crystal  space group  case  theory  remark  result  experiment
Ga5As4Sb  Cm  -  MACE-MPA-0 (machine-learned potential)  -  ΔHf -0.30 eV per atom  -
BiNiY  No. 194  -  DFT-LDA  -  lowest optical-branch frequency at the BZ center (negative for an imaginary mode) -114.7 cm⁻¹  -
FeCu5Pt2  I4/mmm  -  MACE-MPA-0 (machine-learned potential)  not the ground state  incompressibility 160 GPa  -
PdMn3C  No. 221  -  r2SCAN meta-GGA  not the ground state  theoretical electronic band gap 0.00 eV  -
AlB2N3  No. 44  [010] axis strained by -1.5%, remaining dimensions unchanged  HSE06 hybrid DFT  -  theoretical minimum direct band gap 4.896 eV  -
MgEu4Se2Te3  No. 160  -  r2SCAN meta-GGA  -  lowest optical-branch frequency at the BZ center (negative for an imaginary mode) 36.06 cm⁻¹  -
AlCo2Si2  No. 164  (10-10)-plane biaxial strain: +1.5%, cell clamped out of plane  r2SCAN meta-GGA  -  mean distance to the closest neighbouring atom 2.298 angstrom; minimum distance from Si to its nearest neighbors 2.278 angstrom; maximum first-shell Si–neighbour separation r_max 2.791 angstrom  -
thortveitite-type Co2As2O7  -  -  DFT (PBEsol)  doubtful: it relaxed to a cell whose proportions differ from the given one's by over 8%  volume per atom 11.6 Å3/atom  Co2As2O7 (P-1): volume = 11.81 Å³/atom (295 K, diffraction)
Hf2Nb2CN2  Imm2  -  r2SCAN+SOC  -  ΔHf -1.19 eV per atom  -
PtCuF6  No. 148  [0001] axis strained by +2%, remaining dimensions unchanged  HSE06 hybrid DFT  -  largest local spin magnetic moment μ_spin 0.874 μB  -
ordered Ga0.6In0.4As0.8Sb0.2  No. 160  -  DFT (PBEsol)  -  volume per atom 26.0 Å3/atom  -
ordered Sr0.75Ca0.25Cl2  No. 139  -  DFT (PBEsol)  without LO-TO splitting  top zone-centre optical mode 213 cm⁻¹  -
Bi2ScO4F  C2/m  -  r2SCAN meta-GGA  -  ΔHf -2.26 eV per atom  -
Zr3SiS  No. 63  -  MACE-MPA-0 (machine-learned potential)  -  volume per atom 19.2 Å3/atom  -
2H-CuYO2  No. 194  under uniaxial strain of +0.8% in the [0001] direction  DD-RSH-CAM  -  theoretical minimum direct band gap 5.210 eV  -
LuYO4  Cm  -  DFT (PBEsol)  -  volume per atom 12.3 Å3/atom  -